Simulation summary

Calculations on TaSi4C2Ge3 [R3m] with vdW-DF yield a calculated bandgap of 0.00 eV.
With DFT-HSE06, we obtain for GeSi11 [Pmm2] (+1% uniaxial strain along [010]) a calculated bandgap of 1.06 eV.
Calculations on HfGeO4 [Cmmm] with HSE06@PBE yield a calculated bandgap of 3.22 eV.
With HSE06@PBE, we obtain for ordered WS1.75Se0.25 [P3m1] a calculated bandgap of 1.20 eV.
Calculations on Rb2PdAgF6 [I4/mmm] with PW91 yield a calculated bandgap of 0.00 eV.
Calculations on CdCl2 [Ibam] with DFT-HSE06 yield a calculated bandgap of 4.48 eV. Measurements on CdCl2 (R-3m) find a band gap of 6.4 eV (single crystal, near-normal-incidence reflectance).
Calculations on Sn2PtS5Se [P3m1] (-0.5% uniaxial strain along [0001]) with HSE06@PBE yield a calculated bandgap of 1.11 eV.
Calculations on an atomically thin sheet of BiAsSeTe2 with HSE03 yield a calculated bandgap of 1.04 eV.
Calculations on ordered AgCl0.8Br0.2 [C2/m] (-1.5% biaxial strain in the (001) plane) with DFT-PBEsol yield a calculated bandgap of 0.61 eV.
Calculations on ScNbSb2Cl2 [P-6m2] (on the lattice of ScNbAs2Cl2) with MS2 yield a calculated bandgap of 0.00 eV.
With DFT-PBE, we obtain for Mn2NiAuPb2 [R3m] a calculated bandgap of 0.00 eV.
With DFT-HSE06, we obtain for RuNiSi2 [P21] (+2% uniaxial strain along [010], other dimensions held) (remark: doubtful: the gap is so narrow that the bands may be crossed or inverted) a calculated bandgap of 0.13 eV.
With DFT-PBEsol, we obtain for LuNbSe6 [Pm] (at 4 GPa) a calculated bandgap of 0.00 eV.
Calculations on wurtzite ZnS [P63mc] (+2.4% biaxial strain in the (0001) plane) with HSE06@PBE yield a calculated bandgap of 3.02 eV. Experiment gives unstrained ZnS (2H, P63mc) a band gap of 3.91 eV (2 K, gap at Gamma).
Calculations on rock-salt MgO (+1.6% biaxial strain in the (111) plane, other dimensions held) with HSE06@PBE yield a calculated bandgap of 5.85 eV. As measured, unstrained MgO (Fm-3m) has a band gap of 7.8 eV (direct).
With PBEsol+SOC, we obtain for La2Ni2I [P-6m2] (-2.25% biaxial strain in the (11-20) plane, other dimensions held) a calculated bandgap of 0.00 eV.
With DFT-PBE, we obtain for PbZnSSe [P4/mmm] (at 4 GPa) a calculated bandgap of 0.00 eV.
With DFT-PBE, we obtain for NiFe [R-3m] (+1.5% biaxial strain in the (0001) plane) a calculated bandgap of 0.00 eV.
With HSE06@PBE, we obtain for KLiTa2O6 [R32] (at 4 GPa) a calculated bandgap of 4.47 eV.
Calculations on Pb2BiTaO6 [Amm2] with HSE06@PBE yield a calculated bandgap of 2.37 eV.
With PBE0, we obtain for HfZrO4 [P-4m2] a calculated bandgap of 6.68 eV.
Calculations on TaSbO5 [Amm2] with DFT-HSE06 yield a calculated bandgap of 2.82 eV.
With PBE+rVV10L, we obtain for MoSTe [R3m] (-3% biaxial strain in the (0001) plane) a calculated bandgap of 0.64 eV.
Calculations on Sr2SbCl [P3m1] with HSE06@PBE yield a calculated bandgap of 1.77 eV.